When YNbO4 (Cmmm) is calculated with GGA-PBEsol, the bulk modulus is 182 GPa.
When ScAgZnAl intermetallic (F-43m) (+3% biaxial strain in the (001) plane) is calculated with r²SCAN, the density is 5.890 g/cm³, the mean distance to the nearest neighbour is 2.824 Å, the shortest distance from Zn to its first shell of neighbours is 2.824 Å, the longest distance from Zn to its first shell of neighbours is 2.824 Å and the strain normal to the (001) plane is -3.599 %.
When the cesium rubidium platinum hydride CsRbPtH2 (R3m) is calculated with WC, the mean electron mass is 0.70 electron masses.
When MgVO3 (Cmcm) (+0.8% biaxial strain in the (100) plane) is calculated with HISS, the volume is 14 Å³ per atom. In the lab, unstrained MgVO3 (Cmmm) shows a volume of 13.88 Å³/atom (diffraction).
We ran non-SCC DFTB+LJ (tight binding) on methane (C2/c) and found that its theoretical smallest direct gap is 20.56 eV.
When LuBiO4 (C2/c) is calculated with HSE, the lattice constant a is 7.186 Å, the lattice constant b is 11.01 Å, the lattice constant c is 5.186 Å, the density is 9.759 g/cm³, the mean distance to the nearest neighbour is 2.059 Å and the β of the conventional cell is 132.0 °.
When RhCu2Mg3 intermetallic (P4/mmm) is calculated with GGA-PBEsol, the volume is 15 Å³ per atom.
When Sc2AsPO6 (R3m) is calculated with MS1 (remark: doubtful), the mean electron mass is 2.60 electron masses.